Computed values

YLiF<sub>4</sub> (I4<sub>1</sub>/a); r2SCAN+rVV10; E<sub>form</sub> -4.1 eV/atom
W<sub>6</sub>Ta<sub>3</sub>CsSi<sub>18</sub>N<sub>36</sub> (P-6m2); DFT-r2SCAN; atomic volume 13 Å³ per atom
NiCuTe<sub>2</sub> (P-3m1); DFT-r2SCAN; E<sub>form</sub> -0.1 eV/atom
PdMnTeO<sub>6</sub> (P-31c); DFT-HSE06; theoretical band-gap energy 2.7 eV
AgIrPr<sub>2</sub> (P4/mmm); DFT-r2SCAN; E<sub>form</sub> -0.5 eV/atom
Sr2MgHfO5 (Ima2), (010) surface; DFT-r2SCAN; surface energy 1.2 J/m^2
Zr<sub>4</sub>Sc<sub>4</sub>C<sub>7</sub> (I4/mmm); DFT-r2SCAN; K<sub>0</sub> 175 GPa
PtMg (100) surface (P4/mmm); DFT-r2SCAN; work function φ 4.0 eV
V<sub>2</sub>O<sub>5</sub> (C2/m); DFT-HSE06; E<sub>form</sub> -2.4 eV/atom; vs measured: V2O5 (orthorhombic, Pmmn): formation enthalpy -1551 kJ/mol (298 K)
Nb<sub>2</sub>Hf<sub>2</sub>Ba<sub>3</sub>O<sub>12</sub> (Pn-3m); DFT-HSE06; E<sub>form</sub> -3.2 eV/atom
PtGeSb (P213); DFT-r2SCAN; K<sub>0</sub> 122 GPa
ThAs2 (P4/nmm), (001) surface; DFT-r2SCAN; E<sub>ad</sub> (intact NH<sub>3</sub>, r2SCAN) -0.93 eV
PtW<sub>4</sub>Ta<sub>4</sub>C<sub>4</sub>N<sub>3</sub> (P-6m2); DFT-PBEsol; atomic volume 11 Å³ per atom
omeiite (OsAs<sub>2</sub>); an optimally tuned hybrid (PBE-based, with a spin-orbit correction); theoretical optimally tuned hybrid-functional separation between the lowest direct gap and the fundamental gap 0.24 eV
β-MgSO<sub>4</sub>; DFT-HSE06; atomic volume 12 Å³ per atom; vs measured: volume 11.35 Å³/atom (293 K, diffraction)
TlNa<sub>3</sub>Cl<sub>4</sub> (Pm-3m); r2SCAN+rVV10; K<sub>0</sub> 26 GPa
Pb<sub>2</sub>Zr<sub>4</sub>Sc<sub>2</sub>C<sub>5</sub> (0001) surface (P-3m1); DFT-r2SCAN; surface energy 0.3 J/m^2
ordered SrTe<sub>0.5</sub>S<sub>0.5</sub> (R-3m); r2SCANh; atomic volume 32 Å³ per atom
TaZn<sub>2</sub>N<sub>3</sub> (Cmc2<sub>1</sub>); derived from HSE06, and from the study of doping limits (r2SCAN, against HSE06's band edges); Fermi energy range ΔE<sub>F</sub> between the two doping limits 1.95 eV
La2BC (C2/m), (40-1) surface; DFT-r2SCAN; surface energy 0.7 J/m^2
TlGa3As4 (I-42m); DFT-r2SCAN; D<sub>calc</sub> 6.05 g/cm³; formation energy with respect to competing phases 41 meV/atom; cohesive energy E<sub>c</sub> 3.07 eV/atom
Al<sub>3</sub>CaBO<sub>7</sub> (P2<sub>1</sub>/c); DFT-HSE06; E<sub>form</sub> -3.0 eV/atom
Ta22TlGa5SnC16 (P3m1); r2SCAN, from the Fermi surface; average Drude plasma frequency 2.80 eV
Al<sub>9</sub>Co<sub>2</sub>La (11-20) surface (P6/mmm), nonmagnetic calculation; DFT-PBEsol; surface energy 1.5 J/m^2